ordered ZnSnSb1.5As0.5 (#5) was studied in r2SCAN+rVV10, where its volume equals 30 Å³ per atom.

NaInNb(PO4)3 (#161) was studied in DFT-r2SCAN, where its volume equals 14 Å³ per atom.

Within r2SCAN+rVV10, Ti5O2 (C2/m) is found to have a volume of 13 Å³ per atom.

Within r2SCAN+rVV10, NaPb4S5 (#71) is found to have a volume of 25 Å³ per atom.

Er3Pd8Sb4 (#225) was studied in DFT-r2SCAN, where its volume equals 19 Å³ per atom.

La2Th3 (#166) was studied in r2SCAN+rVV10, where its volume equals 33 Å³ per atom.

SrPdAl4 (#51) was studied in DFT-r2SCAN, where its volume equals 20 Å³ per atom.

Ca5Zr3F22 (#18) was studied in DFT-r2SCAN, where its volume equals 12 Å³ per atom. Measurements on it find a volume of 12.21 Å³/atom (296 K, diffraction).

Within r2SCAN+rVV10, Y5Al (#12) is found to have a volume of 30 Å³ per atom.

CdInCrS4 (Imma) was studied in DFT-r2SCAN, where its volume equals 21 Å³ per atom.

ordered In1.5Al0.5Cl3 (#36) was studied in r2SCAN+rVV10, where its volume equals 31 Å³ per atom.

Hg4Se3S (R3m) was studied in DFT-r2SCAN, where its volume equals 29 Å³ per atom.

TeSe2 (#164) was studied in r2SCAN+rVV10, where its volume equals 27 Å³ per atom.

filled β-Mn-type Mo3Pt2N was studied in DFT-r2SCAN, where its volume equals 13 Å³ per atom.

Within optB86b-vdW, MgZr2 (R-3m) is found to have a volume of 23 Å³ per atom.

Within DFT-r2SCAN, K2Pb2Ge2O7 (P-3) is found to have a volume of 18 Å³ per atom.

Within r2SCANh, SrBe3O4 (P-62c) is found to have a volume of 10 Å³ per atom. In experiments on it, the volume is 10.21 Å³/atom (diffraction).

Within DFT-r2SCAN, Y3Rh3Ga8 (#71) is found to have a volume of 18 Å³ per atom.

Within DFT-r2SCAN, spinel MgV2O4 is found to have a volume of 11 Å³ per atom. In the lab, it shows a volume of 10.66 Å³/atom (diffraction).

Within r2SCAN+rVV10, In2TeS4 (I4/m) is found to have a volume of 26 Å³ per atom.

pyrochlore Ho2Ti2O7 was studied in DFT-r2SCAN, where its volume equals 12 Å³ per atom.

Sr3Ag2O6 (#139) was studied in DFT-HSE06, where its volume equals 15 Å³ per atom.

Cu3AsS4 (#121) was studied in DFT-r2SCAN, where its volume equals 18 Å³ per atom. In the lab, Cu3AsS4 (Pmn21) shows a volume of 18.27 Å³/atom (diffraction).

Within DFT-PBEsol, Pd2InTe (P-6m2) is found to have a volume of 20 Å³ per atom.

Sc2NCl2 (#164) was studied in vdW-DF3-opt2, where its volume equals 17 Å³ per atom.

Within r2SCAN+rVV10, InSe (#139) is found to have a volume of 25 Å³ per atom.

Within DFT-r2SCAN, Mg3Ge2O5(OH)4 (#157) is found to have a volume of 11 Å³ per atom.

MgTi2O4 (Cc) was studied in r2SCAN+U, where its volume equals 11 Å³ per atom.

Within DFT-HSE06, Bi2O3 (Pccn) is found to have a volume of 19 Å³ per atom. As measured, it has a volume of 17.62 Å³/atom (293 K, diffraction).

BaAu4Ga4 (#87) was studied in DFT-r2SCAN, where its volume equals 21 Å³ per atom.

Within DFT-r2SCAN, Y3IrO6 (#148) is found to have a volume of 13 Å³ per atom.

Within DFT-PBEsol, CoPbGe (#216) is found to have a volume of 18 Å³ per atom.